Simulation summary

[r²SCAN] Sr3Zn6Sn3PbGe2 (Fmm2): density = 6.397 g/cm³, mean distance to the nearest neighbour = 2.784 Å, lattice constant a = 6.490 Å, lattice constant b = 19.60 Å, lattice constant c = 11.13 Å, mean distance from the Sn site to its 5 nearest neighbours = 2.739 Å
[r²SCAN] KAgPbSe2 (P2/c, monoclinic): density = 5.179 g/cm³, mean distance to the nearest neighbour = 2.695 Å, lattice constant a = 7.396 Å, lattice constant b = 5.547 Å, lattice constant c = 8.188 Å, β of the conventional cell = 102.2 °
[HSE06] Na2LaYS4 (P2/m, monoclinic): density = 3.466 g/cm³, mean distance to the nearest neighbour = 2.824 Å, lattice constant a = 7.053 Å, lattice constant b = 4.089 Å, lattice constant c = 7.088 Å, β of the conventional cell = 109.6 °
[HSE06] Mn2SeTe (P3m1, trigonal) (remark: not the ground state): density = 4.437 g/cm³, mean distance to the nearest neighbour = 2.628 Å, lattice constant a = 4.381 Å, lattice constant c = 7.125 Å, mean distance from the Mn site to its 4 nearest neighbours = 2.683 Å
[PBEsol] CePt2Al3 (P6/mmm): density = 9.624 g/cm³, mean distance to the nearest neighbour = 2.693 Å, lattice constant a = 5.395 Å, lattice constant c = 4.184 Å, mean distance from the Pt site to its 6 nearest neighbours = 2.608 Å
[r²SCAN] beta1-Cu3Al (Fm-3m), +0.75% biaxial strain in the (110) plane: density = 7.393 g/cm³, mean distance to the nearest neighbour = 2.503 Å, shortest distance from Al to its first shell of neighbours = 2.503 Å, longest distance from Al to its first shell of neighbours = 2.523 Å, strain normal to the (110) plane = -0.461 %
[PBEsol] FeCo3Ag (Cmcm, orthorhombic): density = 9.541 g/cm³, mean distance to the nearest neighbour = 2.470 Å, lattice constant a = 3.702 Å, lattice constant b = 17.32 Å, lattice constant c = 3.696 Å, mean distance from the Co site to its 12 nearest neighbours = 2.545 Å
[HSE06] HfSiO4 (Cmmm, orthorhombic): density = 7.465 g/cm³, mean distance to the nearest neighbour = 1.840 Å, lattice constant a = 6.297 Å, lattice constant b = 6.492 Å, lattice constant c = 2.945 Å, mean distance from the Si site to its 6 nearest neighbours = 1.834 Å [measured: HfSiO4 (tetragonal, I41/amd): density = 7 g/cm³ (298 K)]
[r²SCAN] Nb3PtO8 (Cm, monoclinic): density = 5.964 g/cm³, mean distance to the nearest neighbour = 1.911 Å, lattice constant a = 12.38 Å, lattice constant b = 3.954 Å, lattice constant c = 6.993 Å, β of the conventional cell = 101.8 °
[r2SCAN+D3(BJ)] C2Sb2O6S2 (C2/c), at 6 GPa: density = 4.077 g/cm³, mean distance to the nearest neighbour = 1.538 Å, mean distance from the Sb site to its first shell of neighbours = 2.064 Å
[PBEsol] NbFe2Co8 (C2/m, monoclinic): density = 9.270 g/cm³, mean distance to the nearest neighbour = 2.416 Å, lattice constant a = 12.73 Å, lattice constant b = 3.516 Å, lattice constant c = 5.624 Å, β of the conventional cell = 105.8 °
[PBEsol] bcc Pd: density = 12.02 g/cm³, mean distance to the nearest neighbour = 2.673 Å, lattice constant a = 3.087 Å, mean distance from the Pd site to its 8 nearest neighbours = 2.673 Å [measured: Pd (Fm-3m): density = 12.02 g/cm³ (at STP)]
[r²SCAN] Ta8CP3 (P422, tetragonal): density = 14.37 g/cm³, mean distance to the nearest neighbour = 2.493 Å, lattice constant a = 5.834 Å, lattice constant c = 5.270 Å, mean distance from the C site to its 10 nearest neighbours = 2.504 Å
[r²SCAN] TaCo2 (I4/mmm, tetragonal): density = 12.45 g/cm³, mean distance to the nearest neighbour = 2.558 Å, lattice constant a = 3.056 Å, lattice constant c = 8.534 Å, mean distance from the Co site to its 12 nearest neighbours = 2.703 Å [measured: TaCo2 (α, MgZn2 type, P63/mmc): density = 12.73 g/cm³ (X-ray density, X-ray diffraction)]
[r²SCAN] MgScPd2 (Cmmm, orthorhombic): density = 6.923 g/cm³, mean distance to the nearest neighbour = 2.796 Å, lattice constant a = 6.467 Å, lattice constant b = 12.98 Å, lattice constant c = 3.225 Å, mean distance from the Sc site to its 14 nearest neighbours = 2.986 Å
[r²SCAN] In2SnC (P63/mmc): density = 7.520 g/cm³, mean distance to the nearest neighbour = 2.583 Å, lattice constant a = 3.524 Å, lattice constant c = 14.80 Å, mean distance from the C site to its 6 nearest neighbours = 2.377 Å
[r²SCAN] Ir5Ni3 (Cmmm): density = 18.12 g/cm³, mean distance to the nearest neighbour = 2.609 Å, lattice constant a = 7.319 Å, lattice constant b = 7.568 Å, lattice constant c = 3.763 Å, mean distance from the Ir site to its 12 nearest neighbours = 2.643 Å
[r²SCAN] HfZr3Ti3Ga (P3m1, trigonal): density = 6.972 g/cm³, mean distance to the nearest neighbour = 2.921 Å, lattice constant a = 6.123 Å, lattice constant c = 9.765 Å, mean distance from the Ga site to its 12 nearest neighbours = 3.024 Å
[HSE06] SrSnSb2O8 (C2/m, monoclinic): density = 5.062 g/cm³, mean distance to the nearest neighbour = 1.937 Å, lattice constant a = 8.408 Å, lattice constant b = 5.905 Å, lattice constant c = 7.642 Å, β of the conventional cell = 92.21 °
[r²SCAN] TaP (P63/mmc, hexagonal): density = 9.210 g/cm³, mean distance to the nearest neighbour = 2.437 Å, lattice constant a = 4.221 Å, lattice constant c = 4.952 Å, mean distance from the P site to its 5 nearest neighbours = 2.453 Å [measured: TaP (I41md): density = 11.143 g/cm³ (X-ray)]
[PBEsol] Cs2MgI4 (P21/m, monoclinic): density = 4.000 g/cm³, mean distance to the nearest neighbour = 3.024 Å, lattice constant a = 7.888 Å, lattice constant b = 8.248 Å, lattice constant c = 10.82 Å, β of the conventional cell = 109.8 °
[r²SCAN] InGaAs2 (P3m1): density = 5.420 g/cm³, mean distance to the nearest neighbour = 2.506 Å, lattice constant a = 4.151 Å, lattice constant c = 6.864 Å, mean distance from the As site to its 4 nearest neighbours = 2.554 Å
[PBEsol] TaMnAl2 (P4/mmm, tetragonal): density = 8.335 g/cm³, mean distance to the nearest neighbour = 2.619 Å, lattice constant a = 2.810 Å, lattice constant c = 7.312 Å, mean distance from the Ta site to its 12 nearest neighbours = 2.840 Å
[r²SCAN] PtPd2Sn (P4/mmm, tetragonal): density = 13.53 g/cm³, mean distance to the nearest neighbour = 2.826 Å, lattice constant a = 3.997 Å, lattice constant c = 4.048 Å, mean distance from the Sn site to its 12 nearest neighbours = 2.838 Å
[PBEsol] B2 NiMn (Pm-3m, cubic), (001) plane strained biaxially by +1%: density = 7.978 g/cm³, mean distance to the nearest neighbour = 2.486 Å, shortest distance from Ni to its first shell of neighbours = 2.486 Å, longest distance from Ni to its first shell of neighbours = 2.486 Å, strain normal to the (001) plane = -1.865 %
[PBEsol] CoCu4 (P42/m, tetragonal): density = 9.322 g/cm³, mean distance to the nearest neighbour = 2.454 Å, lattice constant a = 5.605 Å, lattice constant c = 7.103 Å, mean distance from the Co site to its 12 nearest neighbours = 2.502 Å
[PBEsol] Eu2Pd2Ag (C2/c, monoclinic): density = 9.474 g/cm³, mean distance to the nearest neighbour = 2.810 Å, lattice constant a = 9.856 Å, lattice constant b = 5.602 Å, lattice constant c = 8.229 Å, β of the conventional cell = 105.5 °
[r²SCAN] CuCo7 (P-6m2): density = 9.187 g/cm³, mean distance to the nearest neighbour = 2.466 Å, lattice constant a = 4.973 Å, lattice constant c = 4.018 Å, mean distance from the Cu site to its 12 nearest neighbours = 2.481 Å
[PBEsol] RbMnP (P4/nmm, tetragonal): density = 3.572 g/cm³, mean distance to the nearest neighbour = 2.617 Å, lattice constant a = 3.773 Å, lattice constant c = 11.19 Å, mean distance from the P site to its 4 nearest neighbours = 2.255 Å [measured: a = 4.266 Å (powder, 12.5 K, neutron diffraction)]
[r²SCAN] Zr2WMo (P4mm, tetragonal): density = 10.06 g/cm³, mean distance to the nearest neighbour = 2.814 Å, lattice constant a = 3.225 Å, lattice constant c = 7.335 Å, mean distance from the Zr site to its 13 nearest neighbours = 3.124 Å
[r²SCAN] Cu3SbS4 (P-43m), -1% biaxial strain in the (110) plane: density = 4.313 g/cm³, mean distance to the nearest neighbour = 2.390 Å, longest distance from S to its first shell of neighbours = 2.434 Å, strain normal to the (110) plane = 0.787 % [measured: unstrained Cu3SbS4 (famatinite, I-42m): density = 4.687 g/cm³ (299 K, X-ray density)]
[r²SCAN] TaAgCu4 (F-43m, cubic): density = 11.41 g/cm³, mean distance to the nearest neighbour = 2.546 Å, lattice constant a = 6.812 Å, mean distance from the Ag site to its 16 nearest neighbours = 2.855 Å